First-principles data

Task: estimate the DFT (r2SCAN) result for tetragonal La$_{4}$Cu$_{4}$O$_{4}$SSe$_{3}$ (space group P4mm).
Answer: volume 17.8 Å³ per atom

Task: estimate the PET-MAD-S 1.6 (machine-learned potential) result for tetragonal ordered Mg$_{0.2}$Cd$_{0.4}$Zn$_{0.4}$Se (space group I$\bar{4}$m2) (on the lattice of MgHg2Zn2Se5).
Answer: lowest Γ-point phonon frequency excluding acoustic modes (imaginary reported as negative) 36.42 cm^-1

Q: What does DFT (r2SCAN) give for hexagonal elemental rhodium (space group P6$_{3}$/mmc) (-2% biaxial strain in the (0001) plane)?
A: The phonon-limited in-plane resistivity ρ$_{ab}$ at 300 K is 7.018 micro-ohm cm, the c-axis ρ$_{e}$-ph at 300 K is 6.330 micro-ohm cm, the electron-phonon coupling constant λ is 0.422 and the conduction-electron mean free path at 300 K is 6.490 nm.
Measurements on unstrained Rh (Fm-3m) find a resistivity of 4.35 μΩ cm (conductivity, rounded to integer), a resistivity of 4.5 μΩ cm (293 K, wrought metal) and an electron–phonon coupling constant of 0.27 (empirical, from tunnelling, Tc and specific heat).

Task: estimate the DFT (r2SCAN) result for Hg2SeTe (space group P3m1) (+2.25% uniaxial strain along [1-100]).
Answer: lowest Γ-point phonon frequency excluding acoustic modes (imaginary reported as negative) 15.89 cm^-1

Q: What does DFT (r2SCAN) give for tetragonal ordered Cs$_{1.5}$K$_{0.5}$S (space group P$\bar{4}$m2)?
A: The lattice parameter a is 5.667 Å, the length of lattice vector c is 8.007 Å, the calculated density is 3.241 g cm⁻³ and the mean nearest-neighbour distance is 3.453 Å.

Task: estimate the MACE-MPA-0+D3(BJ) (machine-learned potential) result for orthorhombic HfCl$_{3}$Br (space group Pmn2$_{1}$).
Answer: lowest Γ-point phonon frequency excluding acoustic modes (imaginary reported as negative) 25.52 cm^-1

Q: What does optB88-vdW give for rhombohedral ordered SrS$_{0.5}$Se$_{0.5}$ (space group R$\bar{3}$m)?
A: The volume is 29.1 Å³ per atom.

Q: What does PET-MAD-S 1.6 (machine-learned potential) give for rhombohedral Na$_{2}$PbSnCl$_{6}$ (space group R3)?
A: The Voigt–Reuss–Hill shear modulus is 5.06 GPa, the VRH Young's modulus is 13.77 GPa, the stiffness matrix element C11 is 23.56 GPa, the stiffness matrix element C12 is 15.62 GPa, the stiffness matrix element C13 is 12.50 GPa and the stiffness matrix element C33 is 20.78 GPa.

Q: What does DFT (r2SCAN) give for tetragonal La$_{6}$MnZnN$_{2}$ (space group I4/mmm) (+2.4% biaxial strain in the (110) plane, other dimensions held)?
A: The magnetic moment per atom is 0.19 Bohr magnetons per atom.

Task: estimate the rVV10 result for orthorhombic ordered TiNbSe$_{0.5}$S$_{0.5}$ (space group Imma).
Answer: volume 18.5 Å³ per atom

Task: estimate the Stillinger-Weber (force field) result for CdSe (space group P3121) (remark: doubtful).
Answer: volume 26.7 Å³ per atom
In experiments on CdSe (P63mc), the volume is 28.05 Å³/atom (diffraction).

Task: estimate the DFT (PBEsol) result for monoclinic Ag$_{2}$CuGaF$_{6}$ (space group C2/m).
Answer: harmonic mean of the directional hole effective masses 2.759 m_e, Voigt–Reuss–Hill shear modulus 17.77 GPa, VRH Young's modulus 48.16 GPa, Hill-averaged Poisson ratio 0.355, longitudinal wave velocity of the polycrystalline aggregate 3.726 km s⁻¹ and shear sound speed (polycrystalline) 1.766 km s⁻¹

Task: estimate the PET-OMat-S (machine-learned potential) result for tetragonal Ru$_{2}$IrNi$_{2}$Al$_{5}$ (space group P4mm) (remark: without LO-TO splitting).
Answer: ω$_{max}$(Γ) 406 cm^-1

Q: What does DFT (PBEsol) give for tetragonal aluminum monophosphide (space group P4$_{2}$/mnm) (+1.5% biaxial strain in the (100) plane)?
A: The lowest Γ-point phonon frequency excluding acoustic modes (imaginary reported as negative) is 48.77 cm^-1, the ⟨ε$_{∞}$⟩ is 8.168 and the polarization-averaged long-wavelength refractive index is 2.858.
When unstrained AlP (F-43m) is measured, the electronic permittivity is 7.54. When unstrained AlP (zincblende, F-43m) is measured, the refractive index is 3 (298 K).

Q: What does r2SCAN+SOC give for orthorhombic ordered ZnSnS$_{0.5}$SeTe$_{0.5}$ (space group Pmm2)?
A: The ΔH$_{f}$ is -0.34 eV per atom.

Task: estimate the DFT (LDA) result for trigonal Hf$_{2}$ZrSe$_{3}$Te$_{3}$ (space group P31m).
Answer: volume 25.7 Å³ per atom

Q: What does SOGGA11 give for orthorhombic Hf$_{2}$NbRh$_{6}$Zn$_{3}$ (space group Immm)?
A: The volume is 15.4 Å³ per atom.

Q: What does DFT (PBEsol) give for tetragonal NbZn$_{6}$Sn (space group P4/mmm)?
A: The volume is 16.0 Å³ per atom.

Task: estimate the hybrid DFT (HSE06) result for Cs2GeCl5I (space group I4mm) (+1.5% biaxial strain in the (110) plane).
Answer: calculated minimum direct band gap 2.212 eV

Task: estimate the DFT (r2SCAN) result for ScGeSbSe4 (space group R3m) (remark: doubtful: it includes the strain energy of another functional's geometry).
Answer: ΔH$_{f}$ -0.81 eV per atom

Task: estimate the RPA@r2SCAN result for TaVWRu (space group P4mm).
Answer: ΔH$_{f}$ -0.25 eV per atom

Q: What does DFT (r2SCAN) give for VSi2 (space group Fm-3m)?
A: The calculated density is 3.831 g cm⁻³, the mean nearest-neighbour distance is 2.471 Å, the lattice parameter a is 5.705 Å and the minimum nearest-neighbour distance for V is 2.471 Å.
In experiments on VSi2 (P6222), the density is 4.66 g/cm³ (X-ray).

Task: estimate the r2SCAN+D3(BJ) result for monoclinic VZnBr$_{4}$ (space group C2/m) (on the lattice of VCdBr4) (remark: without LO-TO splitting).
Answer: ω$_{max}$(Γ) 229 cm^-1

Task: estimate the MACE-MPA-0 (machine-learned potential) result for monoclinic SrH$_{4}$O$_{2}$Br$_{2}$ (space group C2/m) (remark: doubtful: it relaxed to a cell whose proportions differ from the given one's by over 8%).
Answer: volume 21.1 Å³ per atom

Task: estimate the DFT (PBEsol) result for In2Al2PSb3 (space group R3m).
Answer: compression modulus 52 GPa

Q: What does hybrid DFT (HSE06) give for trigonal KIrS$_{2}$ (space group P$\bar{3}$m1) (remark: without LO-TO splitting)?
A: The ω$_{max}$(Γ) is 350 cm^-1.

Q: What does PET-OMat-S (machine-learned potential) give for orthorhombic Al$_{3}$PSb$_{2}$ (space group Imm2)?
A: The volume is 26.7 Å³ per atom.

Task: estimate the DD-RSH-CAM result for tetragonal Au$_{2}$CdI$_{4}$ (space group P$\bar{4}$2m).
Answer: calculated minimum direct band gap 2.564 eV

Task: estimate the HLE17 result for monoclinic Sr$_{5}$MgO$_{6}$ (space group C2/m).
Answer: harmonic mean of the directional hole effective masses 1.083 m_e

Task: estimate the DFT (r2SCAN) result for tetragonal NbNi (space group P4/mmm) (on the lattice of VNi) (remark: without LO-TO splitting).
Answer: ω$_{max}$(Γ) 344 cm^-1

Task: estimate the DFT (PBEsol) result for Y2Ni2Te (space group P-6m2).
Answer: volume 21.5 Å³ per atom

Q: What does DFT (r2SCAN) give for rock-salt GeS (space group Fm-3m)?
A: The ΔH$_{f}$ is -0.16 eV per atom.
Measurements on GeS (Pnma) find a formation enthalpy of -69 kJ/mol (298 K).